First-principles data

| Formula | Space group | experimental value | Functional | Volume [Å³/atom] |
|---|---|---|---|---|
| Bi1 Mn6 O12 P1 | F-43m | - | r2SCAN+U | 11.4 |
| AgIn4F12 | I4/mmm | - | DFT (r2SCAN) | 16.4 |
| Li2 Pd1 | P6/mmm | volume 14.09 Å³/atom (diffraction) | DFT (r2SCAN) | 13.8 |
| CaNiAgGe2 | I-4m2 | - | DFT (r2SCAN) | 18.3 |
| Mg1 S1 | P6_3mc | Mg1 S1 (Fm-3m): volume 17.61 Å³/atom (diffraction) | DFT (r2SCAN) | 22.7 |
| Pd1 Sc2 Zn3 | Fmmm | - | DFT (r2SCAN) | 17.0 |
| mu-W6Fe7 | - | - | DFT (r2SCAN) | 13.2 |
| Ag1 Mn2 Se4 | Fd-3m | - | DFT (r2SCAN) | 22.2 |